r2SCAN meta-GGA predicts that Ti4CO4 (space group C2/m, monoclinic) has a modulus of rigidity of 113 GPa and a Young's modulus of 277 GPa.

r2SCAN meta-GGA predicts that Pb4Pd4CoZr4 (space group P-42m, tetragonal) has a formation energy per atom of -0.48 eV per atom.

r²SCAN+rVV10 predicts that BiTa2S7 (space group Pm) has a net spin moment of 0.01 μB/atom.

r²SCAN+rVV10 gives Ti2MgTe4 (space group Fd-3m, cubic) a cell volume per atom of 29.1 Å3/atom.

r2SCAN meta-GGA predicts that MoP (space group Pnma) has a cell volume per atom of 14.5 Å3/atom. When MoP (P-6m2) is measured, the volume is 14.35 Å³/atom (diffraction).

r²SCAN+U gives VFeMnO5 (space group Cmc21, orthorhombic) a modulus of rigidity of 33 GPa and a Young's modulus of 89 GPa.

r2SCAN meta-GGA gives CoFe11B24 (space group Cmc21, orthorhombic) a K0 of 327 GPa.

r2SCAN meta-GGA predicts that C15 Ni2Zr (331) (spin-paired calculation) has a work function of 3.87 eV.

r²SCAN+U gives TiCuO3 (space group Cc, monoclinic) a stabilization energy of the best altermagnetic state over the best non-altermagnetic state of -11.9 meV per magnetic atom.

HSE06 hybrid DFT gives CuAg3F6 (space group P21/c, monoclinic) a formation energy per atom of -1.32 eV per atom.

r2SCAN meta-GGA predicts that Cd4MgPb2BaO8 (111) (space group I4/mmm, tetragonal) has a surface energy of 0.31 J/m2.

r2SCAN meta-GGA predicts that NiNdSb (100) (space group F-43m, cubic) (spin-paired calculation) has a surface energy of 1.10 J/m2.

r2SCAN meta-GGA gives orthorhombic NiGe (011) (space group Pnma, orthorhombic) (spin-paired calculation) a surface energy of 1.32 J/m2.

r2SCAN meta-GGA gives Cu11Pd3Ni4Co6 (space group P4mm, tetragonal) a crystallographic density Dx of 9.61 g/cm^3, an energy relative to competing phases of 32 meV/atom, an atomization energy per atom of 4.28 eV per atom and a D(EF) of 0.51 per eV per atom.

r2SCAN meta-GGA gives MgBaO2 (01-12) (space group P3121, trigonal) a surface energy of 1.08 J/m2.

r2SCAN meta-GGA gives AlNaTe2 (10-1) (space group C2, monoclinic) a surface energy of 0.09 J/m2.

r²SCAN+DMFT at 600 K with a fixed double counting predicts that Ni4N (space group Pm-3m, cubic) has a spectral weight on magnetic ions normalised to the total at the poorer edge of the DMFT energy gap, assigned 0 if there is no gap or a broad band sets it of 0.00 %.

r²SCAN+rVV10 predicts that ordered CdAl2Sn0.5Ge0.5As4 (space group P-42m, tetragonal) has a modulus of rigidity of 35 GPa and a Young's modulus of 91 GPa.

r²SCAN+U predicts that VBe2O4 (space group Cmce, orthorhombic) has a maximum local magnetic moment of 0.80 μB, a μ_0M_s of 0.00 T and an energetic preference for ferromagnetism over the lowest-lying alternative ordering of -18 meV per magnetic atom.

r²SCAN+U gives TiGdO3 (space group Cmcm, orthorhombic) a net spin moment of 0.00 μB/atom. In the lab, TiGdO3 (Pnma) shows a saturation moment per atom of 1.2 μB (single crystal, magnetometry).

r²SCAN+rVV10 gives Hg4Po3Te (space group P3121, trigonal) a net spin moment of 0.00 μB/atom.

r2SCAN meta-GGA gives Ti2In3N5 (space group R3m, rhombohedral) a cell volume per atom of 14.1 Å3/atom.

r2SCAN meta-GGA predicts that CrCo2Si Heusler alloy (110) has a surface energy of 2.57 J/m2.

r2SCAN meta-GGA gives FeMgGe (space group P4/nmm, tetragonal) a modulus of rigidity of 46 GPa and a Young's modulus of 118 GPa.